Computed values

When wolframite-type MgWO4 (P2/c) is calculated with r2SCAN+U, the atomic volume is 10.9 Å³/atom. In the lab, it shows a volume of 11.00 Å³/atom (diffraction). We ran r2SCAN meta-GGA on double perovskite LiSr2ReO6 (Fm-3m) and found that its ΔH_f is -2.57 eV per atom. We ran DFT-LDA on RaZnCl4 (I4_1/a) and found that its TDDFT absorption depth at 30.4 nm is 113.1 nm, its TDDFT absorption depth at 58.4 nm is 10.4 nm, its reflectivity at 30.4 nm (TDDFT) is 0.28 %, its reflectivity at 58.4 nm (TDDFT) is 10.3 % and its ratio of the absorption depth at 30.4 nm to that at 58.4 nm is 10.8. When BaSr (Pm-3m) is calculated with r2SCAN meta-GGA, the logarithmic average phonon frequency ω_log in r2SCAN is 4.5 meV and the electron–phonon coupling constant times mean square phonon energy in r2SCAN is 8 meV². We ran r2SCAN with independent particles and HSE06's gap, at long wavelengths on Cd(HCO2)(OH) (Pmn21) (gap: HSE06, wavelength: 589, thickness: 500) and found that its static refractive index in the independent-particle approximation is 1.69 and its static birefringence Δn (IPA) is 0.169. When Li2NiMnO4 (P2/m) is calculated with r2SCAN+U, the largest atomic magnetic moment is 2.63 μ_B, the magnetization is 0.00 T and the energy of the lowest non-ferromagnetic order relative to the ferromagnetic state is -34 meV per magnetic atom. When Ba2Mg2WSb2O12 (C2/m) is calculated with r2SCAN meta-GGA, the ΔH_f is -2.45 eV per atom. We ran r2SCAN+rVV10 on PdTh2Te6 (Pm) and found that its calculated energy band gap is 0.00 eV. When KGeCl3 (R-3) is calculated with r2SCAN+rVV10, the atomic volume is 29.9 Å³/atom. We ran r2SCAN meta-GGA on LaCuSe2 (P2_1/c) and found that its ΔH_f is -1.54 eV per atom. When Cs2SrGeO4 (Pmn21) is calculated with r2SCAN meta-GGA, the ρ_calc is 4.55 g/cc and the cohesive energy per atom is 4.46 eV per atom. We ran GW (G0W0@r2SCAN) on wurtzite BeS (P63mc) and found that its calculated energy band gap is 5.41 eV. As measured, BeS (F-43m) has a band gap of 5.5 eV. When CuSeCN (P6_3mc) is calculated with r2SCAN meta-GGA, the ρ_calc is 3.58 g/cc, the ΔE vs. competing phases is 355 meV per atom and the cohesive energy per atom is 4.45 eV per atom. When VO(AsO4) (P4/n) is calculated with HSE06 hybrid DFT, the calculated energy band gap is 3.81 eV. When B1 InN is calculated with r2SCAN meta-GGA, the max. principal κ_L (300 K, BTE, r2SCAN) is 14.38 W/m·K, the Λ at κ_cum/κ_L = 0.5 (r2SCAN phonon BTE, 300 K) is 55.1 nm, the r2SCAN-BTE orientationally averaged lattice thermal conductivity at 300 K in the isotopically pure limit is 14.39 W/m·K and the four-phonon contribution to the total scattering rate of heat-carrying phonons at 300 K (BTE, r2SCAN) is 9 %. We ran r2SCAN meta-GGA on layered perovskite Na2La2Ti3O10 and found that its calculated smallest direct band-gap energy E_g,dir is 2.72 eV. In the lab, it shows a band gap of 3.5 eV (powder). We ran r2SCAN meta-GGA on LiSn (P4/mmm) and found that its ΔH_f is -0.33 eV per atom. When LiSn (ζ) is measured, the formation enthalpy is -70.2 kJ/mol. We ran r2SCAN+rVV10 on Bi2GeTe4 (R-3m) and found that its magnetic moment per atom is 0.00 μB per atom. We ran r2SCAN+D3 on BaRhN (P4/mmm) and found that its plasma frequency spread Δω_p (max − min) is 7.78 eV. We ran r2SCAN meta-GGA on Rb2Al2Sb2O7 (P-3m1) and found that its DOS effective mass of electrons m_de is 1.21 m₀, its smallest principal value of the conduction-band effective mass tensor is 0.62 m₀, its electron effective mass in the heaviest direction is 1.31 m₀, its CB to CB+1 separation ΔE at the CBM k-point is 1.60 eV, its valence-band DOS effective mass is 11.41 m₀ and its lowest hole effective mass in any crystal direction is 3.01 m₀. We ran HSE06 hybrid DFT on KTlS2 (I-42d) and found that its magnetic moment per atom is 0.00 μB per atom. When Pd5Ga3 (Cmmm) is calculated with r2SCAN meta-GGA, the magnetic moment per atom is 0.00 μB per atom. We ran r2SCAN meta-GGA on LiGaS2 (P-4m2) and found that its ΔH_f is -1.18 eV per atom. When Pb2O3 (R-3) is calculated with r2SCAN meta-GGA, the ρ_calc is 8.61 g/cc, the ΔE vs. competing phases is 29 meV per atom and the cohesive energy per atom is 3.91 eV per atom. In experiments on Pb2O3 (monoclinic, P21/c), the density is 10.05 g/cm³. We ran r2SCAN+rVV10 on BaPoO3 (P2_1/m) and found that its magnetic moment per atom is 0.00 μB per atom. When Hg4ZrCl5 (Amm2) is calculated with r2SCAN+rVV10, the ΔH_f is -1.17 eV per atom. We ran HSE06+D3 on Hf2S (P6_3/mmc) and found that its ρ_calc is 11.75 g/cc and its ΔE vs. competing phases is 137 meV per atom. In experiments on Hf2S (P63/mmc), the density is 11 g/cm³ (x-ray). When Na2CaSnTe4 (I-42m) is calculated with HSE06 hybrid DFT, the calculated energy band gap is 1.21 eV. We ran DFT (PBEsol) on Ba2PtIrN2 (Pmmm) and found that its square-wire resistivity ρ (w = 8 nm, T = 300 K) is 5.7 uOhm cm. When La3NpO8 (C2/c) (element: Np) is calculated with harmonic phonons in HSE06 (as a correction to r2SCAN's), the per-axis RMS thermal displacement of Np atoms at 0 K from HSE06 is 0.0257 Å and the per-axis RMS thermal displacement of Np atoms at 298 K from HSE06 is 0.065 Å. When sulvanite-type Cu3TaS4 is calculated with r2SCAN with independent particles and HSE06's gap, where absorption reaches 1 per μm (remark: by direct transitions alone, 0.53 eV above the indirect gap), the photon energy at α = 1 × 10⁴ cm⁻¹ is 3.46 eV. We ran r2SCAN meta-GGA on NbBeB (I4_1md) and found that its ρ_calc is 6.21 g/cc, its ΔE vs. competing phases is -75 meV per atom, its cohesive energy per atom is 6.19 eV per atom and its density of states at the Fermi level is 0.06 per eV per atom.